At the DFT-LDA level, Pt4 Sc1 Sr2 Y1 Zn2 (C222) shows a volume of 20.9 Å³ per atom.

At the r2SCAN+rVV10 level, Au5 Mn1 (Cmmm) shows a volume of 16.9 Å³ per atom.

According to GGA-PBEsol, La1 Pt1 Zn1 (P6_3/mmc) has a volume of 21.5 Å³ per atom.

According to HISS, La2 O9 Si1 Ti2 (C2/m) has a volume of 12.3 Å³ per atom. Measurements on La2 O9 Si1 Ti2 (C2/m) find a volume of 12.42 Å³/atom (diffraction).

According to HSE, GeC (Ama2) has a volume of 16.1 Å³ per atom.

According to GGA-PBEsol, Cd3 Hg1 S1 Te3 (P3m1) (-1.5% uniaxial deformation along [11-20]) has a volume of 31.6 Å³ per atom.

At the HISS+SOC level, I4 In1 Li1 Na2 (I4/mmm) shows a volume of 35.0 Å³ per atom.

According to optPBE-vdW, Ag1 Al4 (R-3m) has a volume of 16.9 Å³ per atom.

According to DFT-LDA, SnSi3 (Pmmn) (-0.75% biaxial strain in the (010) plane) has a volume of 22.6 Å³ per atom.

At the DFT-LDA level, ZrZn2Ge (I4/mmm) shows a volume of 16.1 Å³ per atom.

At the r²SCAN level, S1 Se2 Y2 (Immm) (+3% isotropic strain within the (100) plane) shows a volume of 29.3 Å³ per atom.

At the r²SCAN level, K2 Li2 O4 Pt1 (C2/m) (+1% uniaxial deformation along [001]) shows a volume of 12.1 Å³ per atom.